Q: What does r2SCANh give for Ag7CuP8N16 (P-4)?
A: The computed energy band gap is 2.78 eV.

Q: What does derived from r2SCAN, and from the RPA on the lowest face (on RPBE's orbitals, with r2SCAN's relaxation) give for alpha-Al2O3 (R-3c)?
A: The RPA-based ideal brittle fracture toughness KG is 1.26 MPa √m.

Q: What does rev-vdW-DF2 give for Ga2S3 (P-31m)?
A: The V/N is 21.1 Å^3/atom.
Experiment gives Ga2S3 (Cc) a volume of 21.34 Å³/atom (294 K, diffraction).

Q: What does r2SCAN give for the (0001) surface of CaNi5Pt42 (P-6m2) (remark: on the CaPt3 side of (0001), O next to Ca, H to Pt)?
A: The r2SCAN H2O* dissociation barrier is 0.58 eV and the r2SCAN saddle-point energy for H2O dissociation is -0.28 eV.

Task: estimate the HSE06 result for sinhalite (MgAlBO4).
Answer: computed energy band gap 8.31 eV

Task: estimate the HSE06 result for MgBeHfS4 (Pnma).
Answer: computed energy band gap 2.50 eV

Task: estimate the r2SCAN result for Ni3IrS8 (P-3m1).
Answer: K0 54 GPa

Q: What does r2SCAN+U give for MgNiTi2O6 (R3)?
A: The largest site-resolved magnetic moment is 1.69 Bohr magnetons, the μ0M is 0.00 T and the energy change from FM to the most stable non-FM ordering is -1 meV per magnetic atom.

Q: What does r2SCAN give for Li2NbF6 (P-31m)?
A: The V/N is 10.8 Å^3/atom.
As measured, Li2NbF6 (P-31m) has a volume of 10.95 Å³/atom (diffraction).

Task: estimate the the study of a defect (r2SCAN, against HSE06's band edges, with one trapped carrier's self-interaction removed) result for Sr_Bi in BiSiBO5 (P31).
Answer: defect formation enthalpy at mid-gap EF under the growth conditions most favourable to the defect -0.11 eV

Q: What does r2SCAN give for Fe15Pd44B (P4/m)?
A: The largest site-resolved magnetic moment is 3.57 Bohr magnetons, the μ0M is 0.89 T, the absolute value of the spin polarization at EF is 40 % and the energy change from FM to the most stable non-FM ordering is 20 meV per magnetic atom.

Q: What does r2SCAN+U give for NiTi2O6 (P42/mnm)?
A: The net spin moment is 0.00 μ_B/atom.

Task: estimate the r2SCAN result for the (50-2) face of Ir5Si4 (P21/m).
Answer: workfunction 4.92 eV

Task: estimate the r2SCAN+rVV10 result for GaVI3 (Cmcm).
Answer: volumetric mass density 5.26 g/cm3, decomposition energy ΔEd (compound minus competing phases) 72 meV/atom and cohesive energy per atom 3.03 eV/atom

Q: What does r2SCAN+D4 give for Lu2Cu2O2(OH)SeS (R-3m)?
A: The enthalpy of formation is -2.07 eV/atom.

Q: What does r2SCAN+U give for W2Sb4O13 (P1)?
A: The K0 is 65 GPa.